Calculated properties

fergusonite LaNbO4 (C2/c), +2% biaxial strain in the (010) plane, other dimensions held | r²SCANh | theoretical bandgap 5.2 eV [experimental value: LaNbO4 (C2/c): optical gap = 4.35 eV (from a fit that allows for excitons, at an unstated temperature, by diffuse reflectance, on a powder)]
SBr (Aea2) | PET-OMat-S+D3(BJ) (machine-learned potential) (remark: doubtful: it relaxed to a cell whose proportions differ from the given one's by over 8%) | average volume per atom 28 Å³/atom [experimental value: volume = 30.02 Å³/atom (diffraction)]
Rh3Sn (I4/mmm) | DFT (LDA) | density of states N(E) averaged over approximately EF ± 0.2 eV 1.327 states/eV per atom | average vF 2.009 10⁵ m/s
RbMgAgTe2 (I-4m2), +0.5% uniaxial strain along [001] | SCAN | E(ε) − E(0) 0.045 meV per atom | uniaxial stress (tension positive) 0.160 GPa